DFT results

With MACE-MPA-0 (machine-learned potential), we obtain for ZrS2 [P4_2/nmc, tetragonal] (remark: doubtful: it includes the strain energy of another functional's geometry) an E − E(Fm-3m) of -18.20 meV atom⁻¹.
Calculations on W2TeO9 [Cmmm] with LDA (remark: doubtful) yield a hole effective mass (harmonic mean over directions) of 1.695 m₀.
With PBE, we obtain for AuCuCd2Pb2 [F222, orthorhombic] a near-Fermi-level density of states (DOS, window half-width ≈ 0.2 eV) of 0.350 states/eV per atom.
With PBEsol, we obtain for ordered AlP0.5As0.5 [Cm, monoclinic] a hole effective mass (harmonic mean over directions) of 0.291 m₀.
Calculations on TaTiN2 [Imm2] with PBE yield a longest center-to-vertex distance in the Ta coordination polyhedron of 2.195 angstrom.
Calculations on InGaAlP3 [Cm] (-0.8% biaxial strain in the (100) plane) with r²SCAN yield an a of 13.17 angstrom, a lattice constant b of 3.925 angstrom, a c-axis lattice parameter of 5.567 angstrom, a density ρ of 3.875 g/cc, a mean distance to the closest neighbouring atom of 2.385 angstrom and a minimum distance from P to its nearest neighbors of 2.356 angstrom.
With PBE, we obtain for CdHgZn2S4 [P3m1, trigonal] (6 GPa) a calculated smallest valence-to-conduction band gap at the same k-point of 0.832 eV.
With PBEsol, we obtain for AuInSn2 [P4mm, tetragonal] (biaxial ε_∥ = +1.5%, (001) plane) (remark: doubtful: the k-mesh, or the interpolation on it, may be too coarse) a near-Fermi-level density of states (DOS, window half-width ≈ 0.2 eV) of 0.428 states/eV per atom and an avg. Fermi velocity v_F of 8.363 10⁵ m/s.
Calculations on purple gold (AuAl2) (5 GPa) with PBE yield a volume per atom of 18.1 Å^3/atom. In experiments on AuAl2 (Fm-3m) at ambient pressure, the volume is 18.00 Å³/atom (diffraction).
Calculations on GdRh2Ni8Si2 [P4/nmm, tetragonal] with PBE+U yield a net magnetization of 0.51 μB/atom.
With PBE+D3(BJ), we obtain for ZrSn4S8Se2 [P3m1, trigonal] an enthalpy of formation of -0.71 eV per atom.
With PBE, we obtain for Ti3SnS8 [P-4m2, tetragonal] (10 GPa) an a of 4.149 angstrom, a c-axis lattice parameter of 12.21 angstrom, a density ρ of 4.099 g/cc, a mean distance to the closest neighbouring atom of 2.392 angstrom, a minimum distance from S to its nearest neighbors of 2.340 angstrom and a longest center-to-vertex distance in the S coordination polyhedron of 2.492 angstrom.
With PBE, we obtain for CuRuIrNi [F-43m, cubic] a near-Fermi-level density of states (DOS, window half-width ≈ 0.2 eV) of 1.204 states/eV per atom and an avg. Fermi velocity v_F of 1.982 10⁵ m/s.
With PBE, we obtain for GeSb2SeTe3 [Imm2] an enthalpy of formation of -0.06 eV per atom.
Calculations on CuFeTaO4 [P4_322, tetragonal] with r²SCAN yield a net magnetization of 0.57 μB/atom.
With PBE, we obtain for a nanosheet of BN a lowest Γ-point phonon frequency excluding acoustic modes (imaginary reported as negative) of 800.1 cm-1.